First-principles data

MgMn₂Se₂Te (space group Imm2, No. 44) (on the lattice of MgZn2Se2Te) was studied in PET-OMat-S (machine-learned potential), where its lowest zone-centre optic mode frequency (negative when imaginary) equals 44.69 cm^-1.
Within PET-OMat-S (machine-learned potential), V₇Mo (space group I4/mmm, No. 139) is found to have an E_form of -0.03 eV/atom.
Within LDA, Zr3TiSi4 (space group Pm) is found to have a volume of 16.4 A^3/atom.
NbCoSi (space group F-43m, No. 216) (+1.5% uniaxial strain along [111]) was studied in r²SCAN, where its strain energy equals 2.798 meV atom⁻¹ and its σ_uniaxial (tensile > 0) equals 4.275 GPa.
Within PET-OMat-S (machine-learned potential), Zn₄SeS₂Te (space group Cm, No. 8) (+1.2% uniaxial strain along [100]) (remark: without LO-TO splitting) is found to have a highest optical phonon frequency at Γ of 276 cm^-1.
Within LDA, YPb2 (space group Cmcm) (+1.5% biaxial strain in the (100) plane) is found to have a volume of 26.6 A^3/atom. When unstrained YPb2 (Cmcm) is measured, the volume is 27.77 Å³/atom (diffraction).
BAl₂P₂As (space group P3m1, No. 156) was studied in HSE06, where its calculated bandgap energy equals 1.41 eV.
Within GGA-PBEsol, RbKAu4P2 (space group I-4) (remark: doubtful) is found to have a static ε_r of 20.5.
Within r²SCAN, CdBiO₂I (space group I4mm, No. 107) is found to have a volume of 20.9 A^3/atom.
Within HSE06, Y₂Ga₂AlN₅ (space group R-3m, No. 166) is found to have a lowest zone-centre optic mode frequency (negative when imaginary) of -137.7 cm^-1.
Ta₂AgAl (space group I4/mmm, No. 139) was studied in SevenNet-l3i5 (machine-learned potential), where its volume equals 17.2 A^3/atom.
Mg₃ZnO₄ (space group Pm-3m, No. 221) (-1.5% uniaxial strain along [111]) was studied in WC, where its strain energy equals 2.023 meV atom⁻¹ and its σ_uniaxial (tensile > 0) equals -4.646 GPa.
Be₂CuGaSe₄ (space group I-42m, No. 121) was studied in GGA-PBEsol, where its bulk modulus equals 76 GPa.
Within r²SCAN+D3(BJ), HfZr₄S₃Se₇ (space group P3m1, No. 156) is found to have an average electron effective mass of 0.58 m_0.
Within GFN1-xTB (tight binding), Ga₂Al₂BP₅ (space group R3m, No. 160) (+1.5% biaxial strain in the (10-10) plane, other dimensions held) is found to have a strain energy of 5.164 meV atom⁻¹ and a ⟨σ_∥⟩ (tension positive) of 2.658 GPa.
Within r²SCAN, Ca₃MgPAsI₂ (space group Pm, No. 6) is found to have a static ε_r of 11.2.
Within r²SCAN, Mg₃Ir₂Ag (space group P4/mmm, No. 123) is found to have an electronic DOS in a window of about ±0.4 eV centered on the Fermi energy of 0.349 states/eV per atom.
Sc₂AsTe (space group R-3m, No. 166) was studied in PET-MAD-S 1.6 (machine-learned potential), where its volume equals 22.9 A^3/atom.
Within MS1, Pt₅Rh (space group P4/mmm, No. 123) is found to have an electronic DOS in a window of about ±0.2 eV centered on the Fermi energy of 1.603 states/eV per atom.
MgScZnSn (space group F-43m, No. 216) was studied in HISS, where its calculated bandgap energy equals 0.00 eV.
MgGa₂Te₃Se (space group P1, No. 1) was studied in r²SCAN (remark: without LO-TO splitting), where its highest optical phonon frequency at Γ equals 269 cm^-1.
Within GGA-PBEsol, CdB₂ZrS₃O₃ (space group P1, No. 1) is found to have a Debye temperature (elastic) of 302.5 K.
CsRbHCl (space group R3m, No. 160) (+1.6% biaxial strain in the (0001) plane) was studied in GGA-PBEsol, where its volume equals 34.0 A^3/atom.
W₂Ru₅Ir (space group Amm2, No. 38) was studied in r²SCAN, where its cell parameter a equals 4.346 angstrom, its lattice parameter b equals 5.477 angstrom, its lattice constant c equals 9.477 angstrom, its ρ_calc equals 15.68 g cm⁻³ and its avg. NN distance r_NN equals 2.681 angstrom.
Ge₂Sn₄SiC (space group Amm2, No. 38) (+1.6% uniaxial strain along [100]) was studied in r²SCAN, where its maximum first-shell Ge–neighbour separation r_max equals 2.069 angstrom and its mean transverse normal strain equals -0.389 %.
Sc3InN4 (space group Pm-3m) (-2% uniaxial strain along [111]) was studied in HSE06, where its calculated bandgap energy equals 1.39 eV.
BiAsSeTe₂ (space group R-3m, No. 166) (on the lattice of BiSbSeTe2) was studied in r²SCAN+rVV10 (remark: without LO-TO splitting), where its highest optical phonon frequency at Γ equals 186 cm^-1.
CrRu₅ (space group Cmmm, No. 65) was studied in GGA-PBEsol, where its lowest zone-centre optic mode frequency (negative when imaginary) equals 125.4 cm^-1.
La₂TaNb₃Ru₄ (space group C222, No. 21) was studied in GGA-PBEsol, where its bulk modulus equals 148 GPa.
Within EV93, Cs₂RbWF₆ (space group Fm-3m, No. 225) is found to have an electronic DOS in a window of about ±0.2 eV centered on the Fermi energy of 1.644 states/eV per atom.
Within HSE06, γ-silicon nitride (+1% biaxial strain in the (111) plane) is found to have a lowest zone-centre optic mode frequency (negative when imaginary) of 316.4 cm^-1.
Within GGA-PBEsol, Ag₂AlBTe₃Se (space group P1, No. 1) (remark: doubtful) is found to have a static ε_r of 11.7.